MACE-MPA-0 (machine-learned potential) gives Ti2Si3C5 (space group P3m1) a lowest ω_opt(Γ) (< 0 if imaginary) of 94.93 cm^-1.
DFT-PBEsol gives Sr3HfTi2O9 (space group P-3m1) (+3% biaxial strain in the (0001) plane, other dimensions held) (remark: without LO-TO splitting) a highest-frequency Γ mode without LO–TO splitting of 780 cm^-1.
DFT-PBEsol predicts that KSc2AgSe4 (space group P2/m) has a lattice parameter a of 6.721 Å, a lattice constant b of 3.857 Å, a unit-cell parameter c of 7.140 Å, a mass density of 4.962 g/cc, a mean distance to the closest neighbouring atom of 2.747 Å and a β angle of the conventional unit cell of 91.66 deg.
DFT-r2SCAN predicts that Al2BAs3 (space group P3m1) has a direction-averaged hole mass m_h (harmonic mean) of 0.244 m_e.
DFT (LDA) predicts that B2NP (space group P-6m2) has a formation energy from the elements of 0.09 eV per atom.
PET-OMat-S (machine-learned potential) gives NbNO (space group I41md) (+1% uniaxial strain along [110]) an average volume per atom of 13.7 A^3/atom. In the lab, unstrained NbNO (P21/c) shows a volume of 10.65 Å³/atom (diffraction).
DFT-PBE gives a sheet of NbW2S5Se an average DOS within approximately ±0.2 eV of the Fermi level of 0.356 states/eV per atom.
DFT-r2SCAN gives Mo2RuCuAl8 (space group Pmm2) ((001) plane strained biaxially by +2%) an average DOS within approximately ±0.4 eV of the Fermi level of 0.449 states/eV per atom, an E_strained − E_unstrained of 13.08 meV/atom and a direction-averaged in-plane stress σ_ip (positive for tension) of 5.680 GPa.
PET-MAD-S 1.6 (machine-learned potential) predicts that SrAl2ZrO6 (space group Imm2) (at 3 gigapascals) has an average volume per atom of 10.1 A^3/atom.
DFT-r2SCAN gives hessite (silver(I) telluride) ((001) plane strained biaxially by -0.75%) a lattice parameter a of 7.942 Å, a lattice constant b of 4.464 Å, a unit-cell parameter c of 9.100 Å, a mass density of 8.301 g/cc, a mean distance to the closest neighbouring atom of 2.865 Å and a shortest bond length from Te to its first coordination sphere of 2.871 Å. When Ag2Te (monoclinic beta phase, P21/c) is measured, a = 8.162, b = 4.467, c = 8.973 Å (P21/c setting, on the paper's own axes). When unstrained Ag2Te (hessite, monoclinic, P21/c) is measured, the density is 8.4 g/cm³ (specific gravity of mineral).
DFT (LDA) predicts that CsI (space group Pm-3m) (on the lattice of TlI) has a Voigt–Reuss–Hill shear modulus of 22.24 GPa, a Young's modulus (Voigt–Reuss–Hill average) of 58.26 GPa, a C11 of 65.23 GPa, a C12 of 43.94 GPa and a C44 of 36.24 GPa. In the lab, unstrained CsI (CsCl type, Pm-3m) shows a shear modulus of 7.3 GPa. In the lab, unstrained CsI (cubic, Pm-3m) shows a Young's modulus of 18 GPa (polycrystal, 293 K).
DFT-PBEsol predicts that PbSrZr2O6 (space group Amm2) (remark: doubtful) has an electron effective mass of 0.92 m_e.